Calculated properties

Crystal, Space group, Method, Calculated band gap [eV], measured
hexagonal NaSnAs, "P6_3mc, no. 186", hybrid DFT (HSE06), 0.6, "band gap 0.65 eV (powder, diffuse reflectance)"
orthorhombic LiCoO2, "Pmmn, no. 59", hybrid DFT (HSE06), 2.8, -